Sr-Pd-Zn-Al compound Sr2Pd3ZnAl4 [P-4m2] by DFT (LDA) → calculated band gap Eg 0.00 eV
lanthanum rhodium nickel silicide LaRhNiSi2 [P4/nmm], (100) surface plane, 8.2 Å film by hybrid DFT (HSE06) → calculated band gap Eg 0.00 eV
gallium scandium nitride GaSc2N3 [Imm2] by hybrid DFT (HSE06) → calculated band gap Eg 3.94 eV
V4Mo5 [I4/mmm] by HSEsol → calculated band gap Eg 0.00 eV
BaAg2Sn2 [I4/mmm], (100) surface, 4.8 Å film by DFT (PBEsol) → calculated band gap Eg 0.00 eV
MgLaInSiO6 [I-4] by DD-RSH-CAM → calculated band gap Eg 4.08 eV
Ni3Sn-type La3Al [P63/mmc] by hybrid DFT (HSE06) → calculated band gap Eg 0.00 eV; vs lab value: band gap = 0 eV (a metal, no gap)
IrAsTe [P213], (001) surface, 9.2 Å film by r2SCAN+rVV10 → calculated band gap Eg 0.26 eV
Nb2MoGa2 [P4/mbm], (101) surface, 6.2 Å film by HISS → calculated band gap Eg 0.00 eV
B3N2As [I-4m2], (100) surface, 4.2 Å film by PBEsol+D3(BJ) → calculated band gap Eg 0.00 eV
Ca-Zn-Al compound CaZn2Al2 [P4/nmm], (110) surface plane, 6.2 Å film by hybrid DFT (HSE06) → calculated band gap Eg 0.00 eV
Mg-Y-Au compound MgYAu2 [P4/mmm], (110) surface plane, 4.8 Å film by DFT (r2SCAN) → calculated band gap Eg 0.00 eV